First-principles data

DFT-HSE06 gives a neutral Bi-on-Mg antisite (site 5 of 5) in Mg12In3Bi (P4/mmm) (32-atom cell, from the pure elements) (remark: doubtful: it includes the strain energy of another functional's geometry) a formation energy of 0.18 eV.
HISS gives a (110)-oriented tetragonal TaNbCrFe surface (P4mm) (8.6 Å thick film) a calculated band gap of 0.00 eV.
PET-OMat-S (machine-learned potential) predicts that the (0001) surface of VRu3 (P63/mmc) (8.4 Å film) has a surface energy of 2.09 J/m².
r2SCAN+D3(BJ)-ATM predicts that a sheet of ZrBrCl (P21/m) (2 layers) has an ionization potential of 4.57 eV.
WC predicts that a thin (110)-oriented layer of Ta2W (around 9 Å thick, {611} surface in the parent cubic setting, substitutional Mn on the outermost W sites) has a work function of 3.96 eV.
DFT-HSE06 gives a thin (110)-oriented layer of Mg2Sc3Ni2 (~11 Å thick, indexed on the ordered crystal's axes, outermost Mg replaced by Li) a density of states within about 0.2 eV of the Fermi level of 0.502 states/eV per atom, a spin polarisation near the Fermi level of -4.60 % and a largest spin moment on one atom of 0.610 μB.
DFT-PBEsol gives the (101) surface of CrPt (P4/mmm) (6.5 Å film) (remark: not the ground state; doubtful) a net magnetic moment of 0.49 μB per atom.
r2SCAN+rVV10 gives neutral silicon on the nickel site in tetragonal ScRuNiSi2 (I-4m2) (25 atoms per supercell, pure elements as reference) a formation energy of 1.47 eV.
r2SCAN+D3(BJ)-ATM gives chlorine replacing fluorine in trigonal Na2SnF6 (P-31m) (substituted fraction x = 1/36) (remark: doubtful: the cell isn't fully relaxed) a substitution energy of 2.47 eV.
DFT (LDA) gives the (0001) surface of Mn (P63/mmc) (9.9 Å film) a surface energy of 3.18 J/m².
r2SCAN+rVV10 predicts that a (010)-oriented monoclinic Ga2NP surface (Cm) (8.8 Å thick film) has an ionization potential of 5.12 eV.
r2SCAN+SOC predicts that a (10-10)-oriented hexagonal Mg3Y3AuCu2 surface (P-62m) (12.8 Å thick film) has a calculated band gap of 0.00 eV.
HISS predicts that a (101)-oriented tetragonal La3Ta2N6 surface (I4/mmm) (4.0 Å thick film) has a density of states within about 0.2 eV of the Fermi level of 0.469 states/eV per atom.
MACE-MPA-0 (machine-learned potential) predicts that tetragonal Cs2NiH4 (I4/mmm) has an elastic constant C44 of 4.93 GPa, a Poisson's ratio (Hill average) of 0.357, a longitudinal speed of sound in a polycrystal of 2.780 km/s, a transverse speed of sound in a polycrystal of 1.311 km/s and an elastic Debye temperature of 152.3 K.
DD-RSH-CAM gives neutral iodine on the mercury site in orthorhombic KHgC2N2I (Cmcm) (supercell of 28 atoms) a calculated gap between filled and empty levels of 0.000 eV.
DFT-HSE06 predicts that chlorine replacing oxygen (site 3 of 4) in monoclinic LiSb3O8 (P2_1/c) (Cl doping level: 3.12%) has a calculated widest gap near the Fermi level of 2.429 eV and a calculated gap between filled and empty levels of 0.000 eV.
GFN1-xTB (tight binding) gives triclinic AlCo7Si8 (P1) (dopant pair: middle) (remark: doubtful: it includes the strain energy of another functional's geometry) an interaction energy of the pair (negative for attraction) of 0.735 eV.
PBEsol0 gives phosphorus replacing magnesium in zincblende MgTe (substituted fraction x = 1/16) a calculated widest gap near the Fermi level of 1.964 eV, a calculated gap between filled and empty levels of 1.964 eV, a net spin moment of the cell of 1 μB and a largest spin moment on one atom of 0.282 μB. In experiments on undoped MgTe (F-43m), the band gap is 3.5 eV (quoted in the Experimental column of Table 1).
DFT-HSE06 predicts that a (001)-oriented orthorhombic Au4Si surface (C222_1) (3.9 Å thick film) has a density of states within about 0.2 eV of the Fermi level of 0.202 states/eV per atom.
optB88-vdW gives gallium replacing tin in orthorhombic LaIr2SnSb (Cmme) (substituted fraction x = 1/6) (remark: doubtful: it includes the strain energy of another functional's geometry) a substitution energy of -0.58 eV.
r2SCAN+rVV10 gives a (110)-oriented cubic CoNiZnGe surface (F-43m) (6.0 Å thick film) (remark: doubtful) a density of states within about 0.2 eV of the Fermi level of 0.514 states/eV per atom and a spin polarisation near the Fermi level of -17.58 %.
MACE-MPA-0 (machine-learned potential) gives hexagonal La3AuAl3Si2 (P-62m) a formation energy of -0.67 eV per atom.
DFT-HSE06 predicts that trigonal SrRuTeO6 (P312) has a largest spin moment on one atom of 1.338 μB.
PBEsol+SOC predicts that Cu substituting for Mg (next to 1 S and 3 Se) in Mg2Cd3S2Se3 (Cm) (1 in 6) (remark: doubtful) has a net spin moment of the cell of 0.367 μB, a largest spin moment on one atom of 0.130 μB and a largest orbital moment on one atom, in size of 0.011 μB.
r2SCAN+D3(BJ) predicts that monoclinic CuGeO3 (P2_1/c) has a largest spin moment on one atom of 0.698 μB.
DFT-PBEsol gives a (100)-oriented orthorhombic ordered In0.8Ga0.2N surface (Imm2) (6.9 Å thick film) an electron affinity of 4.66 eV.
DFT-r2SCAN gives Ba4PBiO (I4mm) a mean electron effective mass of 0.26 electron masses.
r2SCAN+SOC predicts that the (101) surface of SrRh2Sn2 (I4/mmm) (12.3 Å film) has a surface energy of 1.20 J/m².
DFT-r2SCAN gives cubic Pt7Ag (Fm-3m) a lattice constant a of 7.902 Å.
DFT-r2SCAN gives platinum replacing silver (site 3 of 4) in tetragonal Ag9ZnAl2 (P4/mmm) (substituted fraction x = 1/18) a mean distance from the doped site to its 12 nearest neighbours of 2.851 Å and a change in volume per atom of -0.956 %.
DFT-r2SCAN gives tetragonal Mg2Ir5B2Ge (P4/mbm) a lattice constant a of 9.404 Å and a lattice constant c of 2.922 Å.
DFT-r2SCAN predicts that lead replacing indium (site 2 of 4) in orthorhombic In4GaAlSb6 (Pmm2) (substituted fraction x = 1/8) has a substitution energy of 0.27 eV.